Ge5SiC2 [R3m] by HSE -> V/N 17 Å³/atom
BeZnPb2Sb2As2 [P1] by optPBE-vdW -> V/N 29 Å³/atom
Cs2ZrBr5I [I4mm], +0.8% biaxial strain in the (100) plane by r²SCAN -> computed Eg^dir 2.699 eV
NaSnAlF6 [P1] by PET-MAD-S 1.6+D3(BJ) (machine-learned potential) (remark: doubtful: it relaxed to a cell whose proportions differ from the given one's by over 8%; without LO-TO splitting) -> top zone-centre optical mode 614 cm-1
ordered InP0.25As0.75 [C2/m] by BEEF-vdW -> electronic density of states near the Fermi level (within about 0.4 eV) 0.537 states/eV per atom
Gd2B [R-3m] by HSE03 -> lowest ω_opt(Γ) (< 0 if imaginary) 94.06 cm-1
SiC [P-6m2], -0.5% uniaxial strain along [11-20] by r2SCAN+rVV10 (remark: without LO-TO splitting) -> top zone-centre optical mode 1032 cm-1; vs expt.: unstrained SiC (3C (zinc blende), F-43m): highest zone-centre phonon 797.5 cm⁻¹ (292 K, FTIR reflectance)
Al3B2P4Sb [R3m], on the lattice of Al3B2As4Sb by HSE -> computed bandgap energy 0.0 eV